DyIrSi$_3$(1 0 3) surface (I4mm) by r2SCAN -> surface energy 1.55 J/m²
Hg1201 (P4/mmm) by r2SCAN -> formation energy -1.83 eV per atom
double perovskite Ba2MgWO6 (Fm-3m) by r2SCAN -> volume 13.3 Å³ per atom; vs lab value: volume 13.32 Å³/atom (diffraction)
Al$_4$CON$_2$ (I$\bar{4}$) by HSE06 -> formation energy -1.39 eV per atom
EuPd$_3$ (Pm$\bar{3}$m) by r2SCAN -> formation energy -0.57 eV per atom
Eu$_2$Ir$_2$Br (P$\bar{6}$m2) by r2SCAN -> elongation of the equilibrium shape 1, flatness of the equilibrium shape 2.74, share of the equilibrium shape on its main form of face 48 %, mean surface energy of the equilibrium shape 0.68 J/m², formation energy of a 5 nm particle -0.942 eV per atom, sphericity of the equilibrium shape 0.80
Mg$_2$RhTaO$_6$ (R3) by r2SCAN -> electronic permittivity by r2SCAN 4.73
hafnium oxysulfide (P2$_1$3) by DD-r²SCANH with spin-orbit coupling -> theoretical band gap 4.19 eV
Ba2ZnO2Se (P4/mmm) by PBE -> density 5.93 g/cm³, energy above competing phases 84 meV/atom, cohesive energy 4.26 eV/atom
ThGeTe(0 0 1) surface (I4/mmm) by r²SCAN+rVV10 -> work function 4.95 eV
GaSb, doped with 10^18.82 cm⁻³ Zn, grown at 700 °C with anion share 0.4 by VASP (PBEsol with hybrid band edges) -> log10 of the holes per cm³ 18.94, log10 of the compensating charge per cm³ 15.75, log10 of the solubility per cm³ 20.29, supersaturation -0.641 eV
YZrSi$_2$ (Pmmn) by r2SCAN -> formation energy -0.88 eV per atom
Li3AgO2 (Iba2) by r2SCAN -> density 4.22 g/cm³, energy above competing phases 62 meV/atom, cohesive energy 3.70 eV/atom
Tl$_2$SrTa$_2$O$_7$ (I4/mmm) by r2SCAN -> density 8.85 g/cm³, cohesive energy 6.11 eV/atom
TmCuGa$_3$ (I4mm) by r2SCAN (remark: 4f moments left out) -> magnetic moment 0.00 μB per atom
Ta$_2$Sn$_2$C (R$\bar{3}$m) by PBE -> volume 19.3 Å³ per atom
RbCuTe (P6$_3$/mmc) by r²SCAN+rVV10 -> volume 30.2 Å³ per atom
Sc$_2$Hf$_2$HO (P$\bar{4}$m2) by PBE -> formation energy -1.01 eV per atom
Ra3Pd8 (P-4m2) by r2SCAN -> formation energy -0.38 eV per atom
MoS$_2$ containing 10^19 Nb atoms/cm³, grown at 700 °C and anion richness 0.1 (0 = anion-poor, 1 = anion-rich) by VASP (PBEsol with hybrid band edges) -> log10 of the holes per cm³ 17.83, acceptor level 0.177 eV, supersaturation -0.179 eV
Hf$_2$Ni (I4/mcm) by r²SCAN+rVV10 -> volume 17.5 Å³ per atom; vs lab value: volume 17.95 Å³/atom (diffraction)
CsZnScTe3 (Cmcm) by r²SCAN+rVV10 -> density 5.18 g/cm³, energy above competing phases -25 meV/atom, cohesive energy 3.56 eV/atom
Ba$_4$RhPt$_3$ (P$\bar{3}$m1) by r2SCAN -> volume 30.1 Å³ per atom
Sr$_3$H$_4$(BH$_4$)$_2$ (Immm) by r2SCAN -> magnetic moment 0.00 μB per atom
tin(II) chloride fluoride (P4/nmm) by r2SCAN -> energy above competing phases 58 meV/atom
PaTe (Pm$\bar{3}$m), no spin by r²SCAN+rVV10 -> density 11.64 g/cm³, cohesive energy 5.40 eV/atom, states at Fermi level 2.717 per eV per atom
Li2URh2 (I4/mmm) by r2SCAN (remark: the magnetic order is undecided) -> magnetic moment 0.31 μB per atom
NaLi$_3$SiO$_4$ (P1) by r2SCAN -> formation energy -2.47 eV per atom
Li4Be2CO2 (R-3m) by r2SCAN -> theoretical band gap 3.17 eV
LiIrSe2 (P-3m1) by r2SCAN -> volume 18.1 Å³ per atom
KYS2 (R-3m) by the study of doping limits (r²SCAN, against HSE06's band edges) -> p-type doping limit above the valence-band top 0.23 eV, n-type doping limit below the conduction-band bottom -0.77 eV
RbLaO$_2$ (R$\bar{3}$m) by r2SCAN -> formation energy -2.83 eV per atom